Simulation summary

formula, symmetry, case, theory, remark, result, measured
Sr3SSe2, P-3m1, -, vdW-DF3-opt2, -, computed band gap 2.1 eV, -
NaBeAs, P-6m2, -, r²SCAN, -, hole mass (harmonic mean over directions) 0.538 m_e, -
Ag4GeS6Si, Cm, -, LDA, -, density of states within about 0.4 eV of the Fermi level 0.117 states/eV per atom; energy of mixing from Ag2GeS3 and Ag2SiS3 in the Imm2 structure 0.482 meV/atom, -
AuNi4Zr, F-43m, -, r2SCAN+rVV10, -, density of states within about 0.2 eV of the Fermi level 0.585 states/eV per atom, -
AuKNa2Se2, Pnnm, -, N12, -, computed smallest direct gap 2.506 eV, -
IrRu3, P63/mmc, -, PET-OMAD-S (machine-learned potential), -, formation energy 0.0 eV per atom, -
BiPtTe, Pmn21, +0.8% axial strain in the [001] direction, LDA, -, density of states within about 0.2 eV of the Fermi level 0.528 states/eV per atom, -
Nb2O8PbSr, C2/m, -, HSE06, -, formation energy -2.3 eV per atom, -
tetragonal C2Y, -, "(001) biaxial strain, ε = -1%", PBEsol, -, "density of states within about 0.2 eV of the Fermi level 0.251 states/eV per atom; mean Fermi velocity 9.433 10⁵ m/s; energy relative to the unstrained cell 2.433 meV/atom; mean in-plane stress, positive in tension -2.964 GPa", -
Cl6FeIn, P-1, -, HSE06, -, formation energy -1.1 eV per atom, -
AlAsIn3P2Sb, P1, +1% axial strain in the [010] direction, PBEsol, without LO-TO splitting, highest zone-center phonon 402 cm⁻¹, -
I6LaNa2Tl, R3, 1 GPa, PBEsol, without LO-TO splitting, highest zone-center phonon 162 cm⁻¹, -
PtRh2Ru, P4/mmm, -, MACE-MPA-0 (machine-learned potential), -, volume 14 Å³ per atom, -
AlBi3Se6, R3m, -, HSE06+D3(BJ), -, computed smallest direct gap 0.838 eV; hole mass (harmonic mean over directions) 0.224 m_e, -
CCuF3O3S, R-3, -, r2SCAN+D3(BJ), -, volume 12 Å³ per atom, -
LaTi3, P-6m2, -, HSEsol, -, density of states within about 0.2 eV of the Fermi level 0.797 states/eV per atom, -
F6K2Ni, Fm-3m, -, PBEsol, -, computed smallest direct gap 1.587 eV, -
zinc-blende GeSi, -, "(110) biaxial strain, ε = +1.2%", PBEsol, without LO-TO splitting, highest zone-center phonon 401 cm⁻¹, "Si0.5Ge0.5 (diamond-type random alloy, Fd-3m): highest zone-centre phonon 490 cm⁻¹ (film, 300 K, Raman scattering)"
CoMoRu4, R3, -, HSE06, -, density of states within about 0.2 eV of the Fermi level 0.894 states/eV per atom; shear modulus (Hill average) 141.9 GPa; Young's modulus (Hill average) 368.2 GPa; elastic constant C11 542.2 GPa; elastic constant C12 233.2 GPa; elastic constant C13 214.6 GPa, -
CrFeW2, Fm-3m, same cell size and shape as Ta2CrFe, r²SCAN, -, mean distance to the nearest neighbour 2.644 Å; mean distance from the W site to its 8 nearest neighbours 2.644 Å, -
S5Te3V3Zr, P3m1, -, BEEF-vdW, -, volume 23 Å³ per atom, -
Ag2CdS4, I41/a, -, PBEsol, -, shear modulus (Hill average) 19.06 GPa; Young's modulus (Hill average) 52.28 GPa; elastic constant C11 89.51 GPa; elastic constant C12 41.25 GPa; elastic constant C13 62.30 GPa; elastic constant C33 121.3 GPa, -
RuCu2Al3, P-3m1, -, PET-MAD-S 1.6 (machine-learned potential), without LO-TO splitting, highest zone-center phonon 332 cm⁻¹, -
Pd2ScY, Fm-3m, same cell size and shape as YScCu2, HSE06, without LO-TO splitting, highest zone-center phonon 214 cm⁻¹, -
Mg2BeO3, Cc, -, r²SCAN, doubtful, hole mass (harmonic mean over directions) 1.215 m_e, -
C2Cr, P6/mmm, same cell size and shape as CrB2, HSE06, -, magnetic moment 0.9 μB per atom, -
Al2As4BGa, Amm2, -, PBEsol, -, hole mass (harmonic mean over directions) 0.165 m_e; shear modulus (Hill average) 48.37 GPa; Young's modulus (Hill average) 120.7 GPa; Poisson's ratio (Hill average) 0.248; Vickers hardness (empirical estimate) 7.304 GPa, -
orthorhombic tridymite (O2Si), C2221, "(001) biaxial strain, ε = -1%", HSE06, -, longest distance from O to its first shell of neighbours 1.610 Å, -
PtSiTa, P63mc, -, SCAN+rVV10, -, formation energy -0.7 eV per atom, -
NaRbBi2S4, C2, -, r²SCAN, -, volume 29 Å³ per atom, -
Co4FeSc5, P4/mmm, -, PBEsol+DMFT, -, computed band gap 0.0 eV, -
Sc2InGaN4, R3m, +0.8% uniaxial strain along [0001], PET-OMAD-S (machine-learned potential), -, "energy relative to the unstrained cell 0.697 meV/atom; uniaxial stress, positive in tension 2.589 GPa", -